{"compound": "Fe₂CuNaO₄", "space_group": "C2", "method": "r²SCAN", "heat of formation [eV atom⁻¹]": -1.5}
{"compound": "In₄PtIr₂Sr", "space_group": "P4/mmm", "method": "r²SCAN", "average volume per atom [Å³ per atom]": 22}
{"compound": "simple hexagonal graphite (carbon)", "lab value": "C (Fd-3m): volume = 5.67 Å³/atom (303 K, diffraction)", "method": "r2SCAN+D3", "average volume per atom [Å³ per atom]": 9}
{"compound": "Te₈IBr", "space_group": "P1", "method": "r2SCAN+rVV10", "heat of formation [eV atom⁻¹]": 0.0}
{"compound": "UCd₂F₈", "space_group": "I-42m", "method": "r2SCAN+U", "average volume per atom [Å³ per atom]": 15}
{"compound": "NiWB", "space_group": "Pnma", "method": "PBE", "calculated E_g [eV]": 0.0}
{"compound": "Ca₂BN₅", "space_group": "C2/m", "method": "r2SCAN+rVV10", "average volume per atom [Å³ per atom]": 15}
{"compound": "Ag₂La", "space_group": "P6/mmm", "method": "r²SCAN", "heat of formation [eV atom⁻¹]": -0.3}